{"compound": "Ag₄CuZn", "space_group": "C2/m", "method": "PET-MAD-S 1.6 (machine-learned potential)", "polycrystalline shear modulus in the Voigt-Reuss-Hill approximation [GPa]": 28.12, "isotropic Young's modulus in the Voigt–Reuss–Hill (VRH) scheme [GPa]": 76.81, "Poisson's ratio (Hill)": 0.366, "polycrystalline longitudinal sound velocity [km/s]": 3.680, "polycrystalline shear wave velocity [km/s]": 1.694, "Debye temperature (elastic) [K]": 226.3}
{"compound": "InAgAu₂", "space_group": "I4/mmm", "method": "DFT (PBEsol)", "orientation-averaged ρλ product [10⁻¹⁶ Ω m²]": 8.496, "basal-plane ρλ [10⁻¹⁶ Ω m²]": 8.506, "ρ_0λ along c [10⁻¹⁶ Ω m²]": 8.477, "Poisson's ratio (Hill)": 0.420, "polycrystalline longitudinal sound velocity [km/s]": 3.302, "polycrystalline shear wave velocity [km/s]": 1.228}
{"compound": "Ba2Ag2AsBi", "space_group": "P-6m2", "method": "HSE06 hybrid DFT", "formation energy per atom [eV/atom]": -0.83}
{"compound": "AuPd3", "space_group": "I4/mmm", "method": "r2SCAN+D3(BJ)", "V/N [Å3/atom]": 15.3}
{"compound": "SnLu₄C₂Sb", "space_group": "P6̄m2", "method": "DFT (PBEsol)", "remark": "without LO-TO splitting", "highest optical phonon frequency at Γ [cm-1]": 514}
{"compound": "LiCsSeO₄", "space_group": "F4̄3m", "method": "r2SCAN meta-GGA", "a [Å]": 8.136, "ρ [g/cm³]": 3.487, "nearest-neighbor distance averaged over all atoms [Å]": 1.924}
{"compound": "Hf₄N₃O", "space_group": "Cmmm", "method": "DFT-LDA", "V/N [Å3/atom]": 11.1}
{"compound": "MoZnO₄", "space_group": "P2₁/c", "method": "DFT (PBEsol)", "remark": "doubtful: the cell may not be fully relaxed", "V/N [Å3/atom]": 26.0, "experiment": "MoZnO4 (P-1): volume 14.27 Å³/atom (diffraction)"}
{"compound": "PtCu", "space_group": "Pm-3m", "method": "HISS", "remark": "without LO-TO splitting", "highest optical phonon frequency at Γ [cm-1]": 218}
{"compound": "SrMgZn", "space_group": "P4/nmm", "method": "DFT (PBEsol)", "remark": "without LO-TO splitting", "highest optical phonon frequency at Γ [cm-1]": 228}
{"compound": "AlPtO₂", "space_group": "R3̄m", "method": "rVV10", "lowest Γ-point phonon frequency excluding acoustic modes (imaginary reported as negative) [cm-1]": 168.2}
{"compound": "CuZnYSi₂", "space_group": "I4̄m2", "method": "DFT (PBEsol)", "formation energy per atom [eV/atom]": -0.53}
{"compound": "YZrF6", "space_group": "Fm-3m", "system": "+1.5% uniaxial strain along [110]", "method": "r2SCAN meta-GGA", "V/N [Å3/atom]": 19.6}
{"compound": "PbNiZr₂", "space_group": "P2₁/m", "method": "HSE06 hybrid DFT", "remark": "without LO-TO splitting", "highest optical phonon frequency at Γ [cm-1]": 198}
{"compound": "CuPd₂Mg₆", "space_group": "P3̄m1", "method": "DFT (PBEsol)", "K_0 [GPa]": 67}
{"compound": "Mg₃RbCsSiAs₄", "space_group": "P2", "system": "+4.5% shear deformation between [010] and [100]", "method": "DD-RSH-CAM", "computed energy gap [eV]": 2.06}
{"compound": "Ag₃Cu₃O₂", "space_group": "P1", "method": "MS-B86bl", "density of states N(E) averaged over approximately E_F ± 0.4 eV [states/eV per atom]": 0.290}
{"compound": "WFeMo₈", "space_group": "P1̄", "method": "PBEsol+SOC", "remark": "not the ground state", "computed energy gap [eV]": 0.00}
{"compound": "Al₂TlIn₂Sb₅", "space_group": "Imm2", "system": "at a pressure of 1.5 GPa", "method": "r2SCAN+D3(BJ)", "V/N [Å3/atom]": 31.7}
{"compound": "ZnPb₃STe₂Se", "space_group": "Pm", "method": "HSE06 hybrid DFT", "ΔH_mix relative to Pb₃ZnSTe₃ (Amm2) and Pb₃ZnSSe₃ (Amm2) [meV per atom]": 11.20}
{"compound": "NiSi2", "space_group": "Fm-3m", "system": "+2% uniaxial strain along [110]", "method": "MACE-MPA-0 (machine-learned potential)", "remark": "without LO-TO splitting", "highest optical phonon frequency at Γ [cm-1]": 277}
{"compound": "SnGe", "space_group": "Cmc21", "method": "DFT (PBEsol)", "formation energy per atom [eV/atom]": 0.26}
{"compound": "Cu₂CaO₄", "space_group": "I4₁/a", "method": "PET-OMat-S (machine-learned potential)", "average lattice thermal conductivity at 300 K [W/(m·K)]": 12.54, "in-plane (⊥ c) lattice thermal conductivity at 300 K [W/(m·K)]": 11.91, "c-axis phonon thermal conductivity κ_ph at T = 300 K [W/(m·K)]": 13.80, "average lattice thermal conductivity of the isotopically pure crystal at 300 K [W/(m·K)]": 12.68}
{"compound": "SnIrCa", "space_group": "P4/nmm", "system": "at a pressure of 4.5 GPa", "method": "r2SCAN meta-GGA", "a [Å]": 4.356, "lattice parameter c [Å]": 6.923, "ρ [g/cm³]": 8.873, "nearest-neighbor distance averaged over all atoms [Å]": 2.795, "shortest Sn–neighbor distance in the first coordination shell [Å]": 2.664, "longest Sn–neighbour distance in the first coordination sphere [Å]": 2.664}
{"compound": "AgP₂", "space_group": "P2₁/c", "method": "HSE06 hybrid DFT", "computed direct gap E_g,dir [eV]": 1.385}
{"compound": "moganite (SiO₂)", "space_group": "C2/c", "system": "ε_biax = +3% in the (100) plane", "method": "DFT-LDA", "strain energy [meV per atom]": 2.504, "⟨σ_∥⟩ (tension positive) [GPa]": 1.426}
{"compound": "CaGeP₂", "space_group": "I4̄2d", "method": "r2SCAN-L", "formation energy per atom [eV/atom]": -0.60}
{"compound": "Rh₆Mg₂C", "space_group": "Fm3̄m", "method": "rev-vdW-DF2", "density of states N(E) averaged over approximately E_F ± 0.2 eV [states/eV per atom]": 0.734}
{"compound": "ScGa2N3", "space_group": "Imm2", "system": "on the lattice of ScIn2N3", "method": "DFT (PBEsol)", "remark": "without LO-TO splitting", "highest optical phonon frequency at Γ [cm-1]": 486}
{"compound": "Ga₂Sb", "space_group": "P6₃/mmc", "system": "+1.2% [0001] uniaxial strain", "method": "r2SCAN meta-GGA", "mean transverse strain ε_trans [%]": -0.288}
{"compound": "CuAgAl2C2O2Cl8", "space_group": "P1", "method": "rVV10", "polycrystalline shear modulus in the Voigt-Reuss-Hill approximation [GPa]": 5.00, "isotropic Young's modulus in the Voigt–Reuss–Hill (VRH) scheme [GPa]": 13.12, "highest Γ-point phonon frequency of the simulation cell [cm-1]": 2109, "ΔH_mix relative to CuAlCOCl₄ (P1̄) and AgAlCOCl₄ (P1̄) [meV per atom]": 3.641, "Poisson's ratio (Hill)": 0.312}
{"compound": "Al₂Ni₂Co₄Nb₃Ti", "space_group": "Cm", "method": "vdW-DF-cx", "remark": "doubtful: it includes the strain energy of another functional's geometry", "ΔH_mix relative to Ti₂Co₂NiAl (Cmmm) and Nb₂Co₂NiAl (Cmmm) [meV per atom]": 19.35}